Simulation summary

## monoclinic B$_3$CoNi$_2$ (space group C2/m), 1.5 GPa
WC results
near-Fermi-level density of states (DOS, window half-width ≈ 0.4 eV): 0.369 states/eV per atom

## MoSn3S8 (space group R-3m)
PET-OMat-S (machine-learned potential) results
polycrystalline shear modulus in the Voigt-Reuss-Hill approximation: 21.82 GPa
aggregate Young's modulus Y (VRH): 53.55 GPa
second-order elastic constant C$_{11}$: 57.86 GPa
second-order elastic constant C$_{12}$: 17.37 GPa
second-order elastic constant C$_{13}$: 15.83 GPa
second-order elastic constant C$_{33}$: 83.45 GPa

## rhombohedral GeMnO$_3$ (space group R3c)
DFT (PBE) results
calculated bandgap energy: 0.00 eV

## cubic GaSb (space group F$\bar{4}$3m), in the InSb lattice
DFT (PBEsol) results
remark: without LO-TO splitting
highest phonon wavenumber at q = 0 (without LO–TO splitting): 166 1/cm
experiment: unstrained GaSb (zinc blende, F-43m): highest zone-centre phonon 225.6 cm⁻¹ (Raman scattering)

## Pd4SiGe3 (space group P21/m)
DFT (PBEsol) results
near-Fermi-level density of states (DOS, window half-width ≈ 0.4 eV): 0.276 states/eV per atom

## tetragonal EuNaTl$_2$ (space group P4/mmm)
SevenNet-l3i5 (machine-learned potential) results
polycrystalline shear modulus in the Voigt-Reuss-Hill approximation: 8.73 GPa
aggregate Young's modulus Y (VRH): 23.28 GPa
second-order elastic constant C$_{11}$: 32.03 GPa
second-order elastic constant C$_{12}$: 19.84 GPa
second-order elastic constant C$_{13}$: 17.87 GPa
second-order elastic constant C$_{33}$: 34.10 GPa

## monoclinic CdMg$_3$O$_8$Zn$_4$ (space group Pm), [001]–[010] shear strain: +3%
DFT (PBEsol) results
remark: doubtful: the differences between the cells may be largely numerical noise or rounding
electron effective mass m*: 0.21 m0

## monoclinic As$_2$MgO$_7$Zn (space group C2)
DFT (PBEsol) results
calculated bandgap energy: 2.40 eV

## hexagonal MoS$_4$W (space group P$\bar{6}$m2), uniaxial strain ∥ [0001]: +2.4%
GW (G₀W₀@LDA) results
calculated bandgap energy: 1.42 eV
experiment: unstrained MoS4W (alloy, P63/mmc): band gap 1.4 eV (photoluminescence at ambient conditions)

## cubic Mn$_2$SnV (space group Fm$\bar{3}$m)
DFT (PBE) results
remark: doubtful
near-Fermi-level density of states (DOS, window half-width ≈ 0.2 eV): 0.622 states/eV per atom
average band velocity magnitude at E$_F$: 2.265 10⁵ m/s
spin polarisation near the Fermi level: -91.12 %
maximum atom-resolved spin moment: 0.840 Bohr magnetons

## InAlSb2 (space group R3m), -1% uniaxial strain along [0001]
DFT (PBE) results
strain energy: 0.777 meV/atom
applied uniaxial stress (σ > 0 for tension): -0.746 GPa

## RbHgF3 (space group Pm-3m)
HSE06@PBE results
calculated bandgap energy: 2.50 eV

## Ir2Si (space group P63/mmc), on the lattice of Ni2Si
DFT (PBEsol) results
calculated bandgap energy: 0.00 eV

## tetragonal Al$_3$Co (space group P4/mmm), biaxially strained by +2.4% in the (001) plane, cell otherwise fixed
DFT-LDA results
remark: without LO-TO splitting
highest phonon wavenumber at q = 0 (without LO–TO splitting): 306 1/cm

## trigonal MgSe$_2$Zn (space group P3m1)
DFT-LDA results
direction-averaged hole mass m$_h$ (harmonic mean): 0.339 m0

## In3PAs2 (space group I-4m2)
optB88-vdW results
remark: without LO-TO splitting
highest phonon wavenumber at q = 0 (without LO–TO splitting): 286 1/cm